Simulation summary

[r2SCAN] Bi2O2S (Pnnm): bulk modulus B = 57 GPa
[r2SCAN] rhombohedral Tc3Re2Mo3 (R32): bulk modulus B = 316 GPa
[PBEsol] rhombohedral NbN (R-3m): bulk modulus B = 337 GPa [experiment: NbN (hexagonal epsilon, P63/mmc): bulk modulus 373 GPa (ceramic, 300 K, ultrasonic measurements)]
[r²SCAN+D4] triclinic BF15C2Se (P1): bulk modulus B = 7 GPa
[r2SCAN] rhombohedral Al6Zn8Cu3Lu2 (R-3m): bulk modulus B = 106 GPa
[r²SCAN+rVV10] trigonal AlGaIn2SiTe4 (P-3m1): bulk modulus B = 27 GPa
[r²SCAN+rVV10] NaSbSeS (Cc): bulk modulus B = 21 GPa
[r2SCAN] rhombohedral Be2PH (R-3m): bulk modulus B = 82 GPa